First-principles data

[GW (G₀W₀@PBE)] tetragonal PbTiO₃ [#99]: calculated energy band gap = 3.22 eV
[PBEsol] Co2PtAl2 [I4/mmm]: calculated energy band gap = 0.00 eV
[SCAN] rhombohedral ScAlO₃ [#167], P = 2 GPa: calculated energy band gap = 4.50 eV
[GW (G₀W₀@PBE)] BeBrCl [Pbam], -3% uniaxial strain along [001]: calculated energy band gap = 8.18 eV
[HSE06@PBE] trigonal ordered MoSe₁.₅Te₀.₅ [#156], ε_biax = +1.6% in the (0001) plane: calculated energy band gap = 1.04 eV [experimental value: MoSe1.5Te0.5 (alloy, P63/mmc): optical gap = 1.42 eV (1 layer, photoluminescence peak)]
[PBE+D3(BJ)] 2H-WSe2 [P63/mmc], +4.5% shear strain between [1-100] and [0001]: calculated energy band gap = 0.86 eV [experimental value: unstrained WSe2 (layer-type, P63/mmc): band gap = 1.2 eV]
[BLYP] tetragonal ordered Sr₀.₅Ca₀.₅TiO₃ [#121], ε_biax = -2.4% in the (001) plane: calculated energy band gap = 2.37 eV
[r2SCAN+D3(BJ)] cubic PbSiO₃ [#221], shear strain of +4.5% between the [001] and [110] directions: calculated energy band gap = 2.36 eV